Calculated properties

Cd5ZnO6 [P-3m1], +4.5% biaxial strain in the (0001) plane, other dimensions held by PBEsol+D3 -> strain energy Es 45.86 meV/atom, ⟨σ∥⟩ (tension positive) 12.30 GPa
CoAgAl2 [P4/mmm] by PBE -> electronic density of states near the Fermi level (within about 0.2 eV) 0.308 states/eV per atom, average band velocity magnitude at EF 6.773 10⁵ m/s, spin polarization P close to the Fermi level 12.53 %, maximum local spin moment 0.556 μB
ordered W0.5Mo0.5Te2, 2D slab by PBEsol -> unit-cell parameter a 3.410 Å, unit-cell edge length b 6.259 Å, mean nearest-neighbour (NN) spacing 2.720 Å, separation of the outermost nuclei along the surface normal 4.133 Å
CoPt [Pm-3m] by PBEsol (remark: doubtful: the cell is unstable against strain in DFT) -> elastic tensor component C11 129.8 GPa, elastic tensor component C12 299.1 GPa, elastic tensor component C44 143.6 GPa
As3Sb [Pm], at 2 GPa by PBE+D3(BJ) (remark: without LO-TO splitting) -> top zone-centre optical mode 211 cm^-1
Hf3Si3N8 [R-3m] by GLLB-SC -> hole effective mass (harmonic mean over directions) 0.742 m_0
NbW3S8 [P-6m2] by PBE (remark: doubtful) -> electronic density of states near the Fermi level (within about 0.4 eV) 0.186 states/eV per atom
HfSiC2 [P3m1] by r2SCAN (remark: doubtful) -> static dielectric constant 16.4
MnRhPdSn [F-43m], at 15 GPa by WC -> atomic volume 14.5 Å^3/atom
Cu5ZnO6 [Amm2] by PBEsol -> electronic density of states near the Fermi level (within about 0.4 eV) 0.546 states/eV per atom
Mo2S3Se [Pm] by PBE -> calculated Eg 0.76 eV [experimental value: Mo2S3Se (alloy, P63/mmc): optical gap = 1.79 eV (1 layer, photoluminescence)]
HfZrO4 [P-4m2] by PBE -> unit-cell parameter a 3.608 Å, unit-cell parameter c 5.247 Å, mass density 8.113 g/cm3, mean nearest-neighbour (NN) spacing 2.077 Å, minimum first-shell distance around Zr 2.077 Å, d_max from Zr to its first coordination shell 2.077 Å
ordered In0.5Al0.5P0.5Sb0.5 [P3m1] by PBE -> electronic density of states near the Fermi level (within about 0.2 eV) 0.077 states/eV per atom
Ga4N3P [P-6m2] by r2SCAN+D3(BJ) -> enthalpy of formation 0.23 eV per atom
Mn6ZnGe [P4/mmm] by PBEsol (remark: not the ground state) -> electronic density of states near the Fermi level (within about 0.2 eV) 1.270 states/eV per atom, spin polarization P close to the Fermi level 39.51 %, maximum local spin moment 1.979 μB
MgZn2Se3 [Imm2] by LDA -> lowest Γ-point phonon frequency excluding acoustic modes (imaginary reported as negative) 66.50 cm^-1, ⟨ε∞⟩ 6.405, n_avg (long-wavelength limit, mean over directions) 2.531
SrPbNb2O6 [P4/mmm] by r2SCAN -> K0 192 GPa
ordered CsPbCl1.5Br1.5 [P-4m2] by PBE -> atomic volume 40.5 Å^3/atom
3R-calcium disilicide, +2.4% biaxial strain in the (0001) plane by PBE -> lowest Γ-point phonon frequency excluding acoustic modes (imaginary reported as negative) 161.5 cm^-1
titanous chloride, 2D slab by PBE -> electronic density of states near the Fermi level (within about 0.2 eV) 0.778 states/eV per atom, spin polarization P close to the Fermi level 100 %, maximum local spin moment 0.848 μB
NaNbSe2 [P63/mmc], +2.4% biaxial strain in the (0001) plane by GW (G₀W₀@PBEsol) -> calculated Eg 0.80 eV
InAl2AsSb2 [Cm] by LDA (remark: doubtful: it includes the strain energy of another functional's geometry) -> enthalpy of formation -0.19 eV per atom
CrMn2PO7 [Cm] by r2SCAN -> maximum local spin moment 4.250 μB
Mn2Fe3PdNi4 [P4mm] by SevenNet-0 (machine-learned potential) -> enthalpy of formation 0.04 eV per atom